Computed values

| compound | space group | system | method | remark | ω_max(Γ) [1/cm] | measured |
|---|---|---|---|---|---|---|
| Cu2IrZn | #123 | - | DFT-PBEsol | without LO-TO splitting | 244 | - |
| Pt2SeS | Fmmm | -2.25% uniaxial strain along [100], other dimensions held | DFT-r2SCAN | without LO-TO splitting | 408 | - |
| MgYZn2Ga | #119 | on the lattice of MgYZn2Pb | DFT-r2SCAN | without LO-TO splitting | 226 | - |
| RbYIn2Br6 | #146 | - | DFT-r2SCAN | without LO-TO splitting | 179 | - |
| MgTl2Se4 | #166 | on the lattice of MgIn2Se4 | PET-OMAD-S+D3(BJ) (machine-learned potential) | without LO-TO splitting | 272 | - |
| SrZnOTe | P63mc | - | DFT-PBEsol | without LO-TO splitting | 568 | - |
| GaBAsSb | #25 | - | PET-OMAD-S (machine-learned potential) | without LO-TO splitting | 560 | - |
| Na2ZrCl6 | #148 | - | DFT (LDA) | without LO-TO splitting | 326 | - |
| Al4S4TeSe | Cm | -1.5% biaxial strain in the (100) plane | r²SCAN+D3(BJ) | without LO-TO splitting | 508 | - |
| YAlO3 | #26 | - | DFT-PBEsol | without LO-TO splitting | 803 | - |
| NaLi2AcP2 | #164 | - | DFT (LDA) | without LO-TO splitting | 385 | - |
| β-Ga2O3 | - | at 15 GPa | DFT-PBEsol | without LO-TO splitting | 793 | Ga2O3 (monoclinic beta, C2/m) at ambient pressure: highest zone-centre phonon 766.9 cm⁻¹ (single crystal, 293 K, polarized micro-Raman) |
| HfNbV4 | #216 | - | PET-OMat-S (machine-learned potential) | without LO-TO splitting | 304 | - |
| ScLiZnAl | #216 | - | DFT-HSE06 | without LO-TO splitting | 406 | - |
| Ba2MgF6 | P-3m1 | - | r²SCAN+D4 | without LO-TO splitting | 458 | - |
| HfMo2SiC4 | #156 | - | SevenNet-l3i5 (machine-learned potential) | doubtful: it relaxed to a cell whose proportions differ from the given one's by over 8%; without LO-TO splitting | 867 | - |